DFT-LDA gives the (10-10) surface of Cd3SSe2 (P63mc) (11.0 Å film) (remark: doubtful: it includes the strain energy of another functional's geometry) a surface energy of 0.39 J/m².

HSE gives Cd replacing Al (next to 6 Ag, 7 Al and 1 Y) in YAg5Al7 (C2) (1 in 14) a density of states within about 0.4 eV of the Fermi level of 0.217 states/eV per atom.

HSE gives Sc5AgSe8 (I-4m2) a calculated widest gap near the Fermi level of 2.069 eV and a calculated gap between filled and empty levels of 2.069 eV.

HISS+SOC predicts that La2CrO6(001) surface (C2/c) (16.0 Å film) has an ionization energy of 6.42 eV.

HSE gives Hf replacing Ca in dicalcium cuprate (Immm) (1 in 10) a density of states within about 0.4 eV of the Fermi level of 0.138 states/eV per atom.

In the lab, LaGaO3 (Pnma) shows a = 5.492 Å (295 K, diffraction, on the paper's own axes). GGA-PBEsol gives orthorhombic LaGaO3 (Pnma) a lattice constant a of 5.497 Å, a lattice constant b of 7.767 Å and a lattice constant c of 5.500 Å.

HSE12 predicts that In2STe2(100) surface (Imm2) (4.4 Å film) has an ionization energy of 6.23 eV.

GGA-PBEsol gives a neutral Ba monovacancy in BaPt2Al2 (P4/nmm) (30-atom cell, from the pure elements) a formation energy of 3.09 eV.

SCAN+rVV10 gives the (001) surface of BaTiS4 (C2/c) (13.9 Å film) a calculated band gap of 1.60 eV.

r²SCAN gives a (001) thin film of ZrGe3 (about 10 Å thick, with Sc for the outermost Zr) a work function of 4.37 eV.

PET-OMat-S (machine-learned potential) predicts that Ti6VCrMn8 (I4/mmm) has a bulk modulus of 158 GPa.

r²SCAN gives molybdenum disilicide(001) surface (Pnma) (16.7 Å film) a mean distance to the nearest neighbour of 2.489 Å, a distance between the film's outermost nuclei of 15.25 Å and a shortest distance between two atoms of 2.420 Å.